Calculated properties

crystal	space group	system	method	volume [Å³ per atom]	observed
BAlSb₂	R3m	-0.5% biaxial strain in the (0001) plane	GGA-PBE	23.9	-
CaPbTi₂O₆	I4mm	-	MACE-MPA-0 (machine-learned potential)	13.6	-
ordered RbCl₀.₈I₀.₂	P4/mmm	-	MACE-MPA-0 (machine-learned potential)	39.3	-
ordered Ge₀.₅Si₀.₅O₂	Cmmm	-	DFT-LDA	8.4	-
Ti₂Si₃C₅	R3m	-0.8% uniaxial strain along [1-100]	r²SCAN	11.4	-
TiB₂	P6/mmm	at 16 GPa	PET-OMat-S (machine-learned potential)	8.1	TiB2 (P6/mmm) at ambient pressure: volume = 8.59 Å³/atom (diffraction)
ordered Sn₀.₃Ge₀.₄Si₀.₃	Cm	-1.6% biaxial strain in the (100) plane	GGA-PBE	25.6	-
AgH₄YO₄	P2/m	-	PBE+D3(BJ)	10.6	-
Bi₂ScAlO₆	C2/m	-	MACE-MPA-0 (machine-learned potential)	13.0	-
W₃Re	Immm	+0.8% uniaxial strain along [010]	r²SCAN	15.7	-
AlGaO₃	R3c	-	PET-MAD-S 1.6 (machine-learned potential)	9.1	-
PbHgSSe	Pmm2	-	PET-OMat-S (machine-learned potential)	33.5	-
InGaPSb	P3m1	-0.5% biaxial strain in the (0001) plane	PET-OMat-S (machine-learned potential)	28.0	-
Hg₂ZnTe₃	C2	+1% uniaxial strain along [001]	GGA-PBEsol	28.6	-
Sc3InN4	P4/mmm	-	PET-MAD-S 1.6 (machine-learned potential)	11.6	-
Ca₂NBr	R3̄m	+1.5% biaxial strain in the (0001) plane	SevenNet-0 (machine-learned potential)	21.2	-